{"formula": "TeBr2 (tellurium(II) bromide)", "sg": "P4_2/mnm", "xc": "rev-vdW-DF2", "elastic tensor component C11 [GPa]": 10.36, "elastic tensor component C12 [GPa]": 11.65, "elastic tensor component C13 [GPa]": 3.02, "elastic tensor component C33 [GPa]": 34.18, "elastic tensor component C44 [GPa]": -2.08}
{"formula": "GaP (gallium monophosphide)", "sg": "F-43m", "case": "constrained to the GaAs lattice", "measured": "unstrained GaP (F-43m): bulk modulus = 88 GPa (293 K)", "xc": "PET-MAD-S 1.6 (machine-learned potential)", "K_0 [GPa]": 48}
{"formula": "GaIn3Se4", "sg": "Cm", "xc": "RPBE", "computed band-gap energy [eV]": 0.44}
{"formula": "Ga4NPAs2", "sg": "R3m", "xc": "vdW-DF-cx", "computed band-gap energy [eV]": 0.00}
{"formula": "MnPdSi", "sg": "P-62m", "case": "constrained to the NbMnSi lattice", "xc": "DFT (PBEsol)", "computed band-gap energy [eV]": 0.00}
{"formula": "InAlP2", "sg": "P3m1", "case": "on the lattice of InAlAs2", "xc": "PET-MAD-S 1.6 (machine-learned potential)", "Hill shear modulus [GPa]": 36.10, "VRH-averaged elastic modulus E [GPa]": 86.72, "elastic tensor component C11 [GPa]": 99.91, "elastic tensor component C12 [GPa]": 28.75, "elastic tensor component C13 [GPa]": 15.34, "elastic tensor component C33 [GPa]": 116.5}
{"formula": "InGaNAs", "sg": "P3m1", "xc": "DFT (PBE)", "atomic volume [Å³ per atom]": 19.6}
{"formula": "MnTlPO4", "sg": "P2_1/c", "xc": "r2SCAN meta-GGA", "magnetic moment [μ_B/atom]": 0.00}
{"formula": "Mg3CdO4", "sg": "Amm2", "xc": "DFT (PBEsol)", "unit-cell edge length a [Å]": 3.326, "b lattice parameter [Å]": 7.904, "lattice parameter c [Å]": 8.222, "theoretical density [g/cm^3]": 3.831, "avg. NN distance r_NN [Å]": 1.990}
{"formula": "P2Se5 (diphosphorus pentaselenide)", "sg": "Fdd2", "case": "biaxially strained by -2.4% in the (100) plane", "xc": "HSE06 hybrid DFT", "computed direct gap E_g,dir [eV]": 1.266}
{"formula": "Si7C", "sg": "P-43m", "xc": "DFT-LDA", "remark": "doubtful", "density of states N(E) averaged over approximately E_F ± 0.2 eV [states/eV per atom]": 0.048}
{"formula": "HfZrIrP", "sg": "Pm", "case": "on the lattice of HfZrCoP", "xc": "TPSS", "density of states N(E) averaged over approximately E_F ± 0.2 eV [states/eV per atom]": 0.642}
{"formula": "Ca2Si2S3Te3", "sg": "C2/m", "xc": "rev-vdW-DF2", "theoretical density [g/cm^3]": 4.165, "avg. NN distance r_NN [Å]": 2.544, "unit-cell edge length a [Å]": 16.93, "b lattice parameter [Å]": 3.923, "lattice parameter c [Å]": 8.150, "interaxial angle β in the conventional cell [degrees]": 115.0}
{"formula": "beta-cobalt monoaluminide", "case": "biaxially strained by +0.5% in the (110) plane", "xc": "DFT (PBE)", "density of states N(E) averaged over approximately E_F ± 0.2 eV [states/eV per atom]": 0.450, "mean Fermi velocity ⟨v_F⟩ [10⁵ m/s]": 3.035, "total energy per atom referenced to zero strain [meV per atom]": 0.715, "half-trace of the in-plane stress tensor (compression negative) [GPa]": 1.903}
{"formula": "MnP-type nickel monosilicide", "measured": "formation enthalpy = -85.3 kJ/mol (298 K)", "xc": "RPBE", "remark": "doubtful: it includes the strain energy of another functional's geometry", "E_f [eV atom⁻¹]": -0.45}
{"formula": "Li2InSn", "sg": "Fm-3m", "case": "at 4 GPa", "xc": "DFT (PBEsol)", "computed band-gap energy [eV]": 0.00}
{"formula": "RhMnLiO4", "sg": "Imma", "case": "uniaxial [100] strain of +2%, laterally clamped", "xc": "DFT (PBEsol)", "reciprocal of the direction-averaged inverse hole effective mass [mₑ]": 1.597, "maximum spin magnetic moment on a single atom [μ_B]": 2.474, "total energy per atom referenced to zero strain [meV per atom]": 2.869, "uniaxial stress (tension positive) [GPa]": 4.703}
{"formula": "Cu2O (red copper oxide)", "sg": "Pn-3m", "case": "-1.5% uniaxial deformation along [111]", "measured": "unstrained Cu2O (cuprite, Pn-3m): band gap = 2.17 eV", "xc": "HSEsol", "computed band-gap energy [eV]": 2.04}
{"formula": "Pd2Rh", "sg": "C2/m", "case": "-1.5% uniaxial deformation along [100]", "xc": "PET-MAD-S 1.6 (machine-learned potential)", "total energy per atom referenced to zero strain [meV per atom]": 2.131, "uniaxial stress (tension positive) [GPa]": -3.133}
{"formula": "Al4PAs2Sb", "sg": "Pmm2", "xc": "GFN1-xTB (tight binding)", "remark": "without LO-TO splitting", "top zone-centre optical mode [cm⁻¹]": 413}
{"formula": "HfSr2GeO6", "sg": "Fm-3m", "case": "under 5 GPa", "xc": "PET-OMAD-S (machine-learned potential)", "atomic volume [Å³ per atom]": 11.9}
{"formula": "AlMn8VNb2", "sg": "P3m1", "xc": "DFT (PBE)", "maximum spin magnetic moment on a single atom [μ_B]": 0.990}
{"formula": "SSeI4", "sg": "Cmmm", "case": "under 1 GPa", "xc": "rev-vdW-DF2", "maximum first-shell I–neighbour separation r_max [Å]": 2.809, "relative volume change [%]": -6.305}
{"formula": "2H-CuInO2", "sg": "P63/mmc", "xc": "revPBE+D3(BJ)", "softest optical mode frequency at q = 0 (negative if unstable) [cm⁻¹]": 32.10}